optB86b-vdW predicts that YScN2 (P4/mmm) (+1.6% uniaxial strain along [110], other dimensions held) (remark: doubtful: the gap is so narrow that the bands may be crossed or inverted) has a calculated minimum vertical band gap of 0.035 eV.
Stillinger-Weber (force field) predicts that Cd5STe4 (R3m) (-0.8% uniaxial strain along [11-20]) has a strain energy of 0.390 meV/atom and a tension-positive uniaxial stress of -0.471 GPa.
r2SCAN meta-GGA gives AlBP2 (P3m1) a lowest zone-centre optic mode frequency (negative when imaginary) of 138.7 cm⁻¹.
Experimentally, unstrained HgTe (F-43m) has a volume of 33.70 Å³/atom (diffraction). Stillinger-Weber (force field) gives HgTe (F-43m) (+2.4% uniaxial strain along [001]) an atomic volume of 33.9 Å³ per atom.
LAK gives a 2D slab of ZnSnTe2 (+1.5% biaxial strain in its plane) a calculated bandgap of 1.38 eV.
RPBE predicts that Ga2AlAs3 (P63mc) has a calculated bandgap of 0.66 eV.
DFT (PBE) predicts that PbNa (Pm-3m, No. 221) has a stiffness matrix element C44 of 19.46 GPa and a Poisson's ratio (Hill) of 0.342.
MACE-MPA-0 (machine-learned potential) predicts that ordered WSe0.5Te1.5 (Imm2, No. 44) (Imm2 order with 29% unlike pairs) (remark: doubtful: it includes the strain energy of another functional's geometry) has a configurational energy relative to the ordered Imm2 structure containing 36% unlike pairs of 0.397 meV/atom.
DFT (PBE) predicts that Al5Cu2Ag2Rh (Cm, No. 8) has a shortest center-to-vertex distance in the Ag coordination polyhedron of 2.611 Å and a distance from Ag to its farthest first-shell neighbor of 2.928 Å.
r²SCAN+rVV10 predicts that SnTiS4 (P-3m1, No. 164) has a directional harmonic mean hole mass ⟨1/m_h*⟩⁻¹ of 0.777 m_0.
Experiment gives unstrained LiCl (Fm-3m) a band gap of 9.5 eV (approximate, exciton absorption not clearly separated, optical absorption). HSE06@PBE gives rock-salt lithium chloride (Fm-3m, No. 225) (+1.6% uniaxial strain along [001], other dimensions held) a calculated minimum vertical band gap of 7.747 eV.
non-SCC DFTB (tight binding) predicts that α-quartz SiO2 (P3221) (+2% biaxial strain in the (0001) plane) has a strain energy of 2.240 meV/atom and a half-trace of the in-plane stress tensor (compression negative) of 1.421 GPa.